Simulation summary

Sn₃C₂Ge in I4̄m2, No. 119, under uniaxial strain of +0.75% in the [110] direction; PBE (remark: doubtful); density of states N(E) averaged over approximately E_F ± 0.2 eV 0.115 states/eV per atom
Hf3S5Se in P3m1; PBE (remark: doubtful: it includes the strain energy of another functional's geometry); formation enthalpy -1.5 eV per atom
Ti₂Se₃S, 2D form, under an in-plane biaxial strain of +1.5%; GFN1-xTB (tight binding); theoretical band-gap energy 0.4 eV
rock-salt rubidium bromide in Fm3̄m, No. 225, under 0.5 GPa pressure; LAK; mean atomic volume 40 A^3/atom; vs measured: RbBr (Fm-3m) at ambient pressure: volume 40.65 Å³/atom (diffraction)
rock-salt MgSe in Fm-3m; GLLB-SC; theoretical band-gap energy 3.9 eV; vs measured: MgSe (zinc blende, F-43m): band gap 4.05 eV (300 K)
NiCu in P4/mmm, on the lattice of AuCu; MACE-MPA-0 (machine-learned potential); polycrystalline shear modulus in the Voigt-Reuss-Hill approximation 15.06 GPa; Young's modulus (Voigt–Reuss–Hill average) 36.08 GPa; C11 41.92 GPa; C12 11.98 GPa; C13 33.87 GPa; C33 43.30 GPa; vs measured: Cu0.5Ni0.5 (alloy, Fm-3m): Young's modulus 200 GPa (film, homogeneous annealed foil, (111) texture, in-plane, microtensile test)
rock-salt indium mononitride in Fm3̄m, No. 225; optB86b-vdW; K_0 169 GPa; vs measured: bulk modulus 163 GPa (rock-salt, high-pressure phase, zero-pressure value, energy-dispersive XRD)
zinc metasilicate (ZnSiO₃) in Imm2, No. 44, relaxed from the Imm2 structure; RPBE (remark: doubtful: it includes the strain energy of another functional's geometry); formation enthalpy -1.8 eV per atom; vs measured: ZnSiO3 (phase not stated): formation enthalpy -1232 kJ/mol (298 K)
ReMo₃Se₈ in Imm2, No. 44; LDA; density of states N(E) averaged over approximately E_F ± 0.4 eV 0.249 states/eV per atom
AlAgCu in Imma, No. 74; EAM (force field); mean atomic volume 16 A^3/atom
C15 LaNi₂, ε_biax = -1.5% in the (001) plane; PET-OMAD-S (machine-learned potential); E(ε) − E(0) 2.194 meV per atom; half-trace of the in-plane stress tensor (compression negative) -1.581 GPa
Zn₂SnGeO₆ in R3, No. 146, ε_biax = -1% in the (0001) plane; PBE; length of lattice vector a 5.163 Å; lattice parameter c 14.20 Å; crystallographic density D_x 6.355 g/cm3; average nearest-neighbour interatomic distance 1.964 Å; minimum first-shell distance around Zn 2.007 Å; maximum first-shell bond length around zinc 2.272 Å
magnesium monosulfide (MgS) in P6₃mc, No. 186, ε_biax = -1% in the (0001) plane; B3LYP; theoretical lowest direct band-gap energy E_dir 5.068 eV
Al5P2As3 in R3m; PBEsol; lowest zone-centre optic mode frequency (negative when imaginary) 53.41 cm⁻¹
PrNi2Sb2 in I4/mmm; PBE+U (remark: not the ground state; doubtful: the cell isn't fully relaxed); theoretical band-gap energy 0.0 eV
TaSTe in P6̄m2, No. 187; r2SCAN+D3(BJ); formation enthalpy -0.8 eV per atom
Co2ZrSi6 in P-3m1; PBE; crystallographic density D_x 4.729 g/cm3; average nearest-neighbour interatomic distance 2.342 Å; length of lattice vector a 3.690 Å; lattice parameter c 11.24 Å; average nearest-neighbor distance at the 8-coordinate Zr site 2.825 Å
BaPd2CTe in P4mm; PBEsol; mean atomic volume 21 A^3/atom
MgZn₃S₂Se₂ in P3m1, No. 156, under 4 GPa pressure; GLLB-SC; electron band mass 0.20 m_e
InB₂N₃, 2D form, uniaxial ΔL/L_0 = +3% along the in-plane direction orthogonal to a shortest lattice vector; LDA; ionisation energy 5.5 eV
calcite calcium carbonate in R3̄c, No. 167; PBE (remark: without LO-TO splitting); highest-frequency Γ mode without LO–TO splitting 1399 cm⁻¹; vs measured: CaCO3 (calcite, R-3c): highest zone-centre phonon 1440 cm⁻¹ (powder, film, micro-Raman)
Na₃Li₃CdBr₈ in C2/m, No. 12; PW91; electron band mass 0.40 m_e
Cd₂SSe in P4̄m2, No. 115; AM05; mean atomic volume 27 A^3/atom
InAl₄P₃As₂ in R3m, No. 160, ε_biax = +2.4% in the (0001) plane; PET-OMat-S (machine-learned potential); E(ε) − E(0) 12.42 meV per atom; half-trace of the in-plane stress tensor (compression negative) 3.491 GPa